Simulation summary

[HSE06] MnBSn [P2₁/m, No. 11] (remark: doubtful): theoretical direct band gap = 0.899 eV
[PBEsol] trirutile MgTa₂O₆, under uniaxial strain of -1.5% in the [110] direction: V/N = 11.3 Å³/atom [experiment: unstrained MgTa2O6 (P42/mnm): volume 11.38 Å³/atom (diffraction)]